MgLaSn<sub>2</sub> in I-42m, Sr-on-La substitution (12-fold site), substitution level 1/8 | PBEsol | density of states within about 0.4 eV of the Fermi level 0.364 states/eV per atom
Cu3AsS4 in I-42m, Sn substituting for Cu (site 1 of 2), 1 in 12 | r2SCAN+rVV10 | density of states within about 0.4 eV of the Fermi level 0.370 states/eV per atom
As in P-3m1 | r2SCAN+D4 | volume 25.3 Å³ per atom [measured: As (R-3m): volume 21.52 Å³/atom (299 K, diffraction)]
Ca<sub>3</sub>Ir<sub>2</sub>Ge<sub>4</sub> in C2/m, (0 1 0) face, 6.4 Å thick layer | r²SCAN | calculated band gap 0.00 eV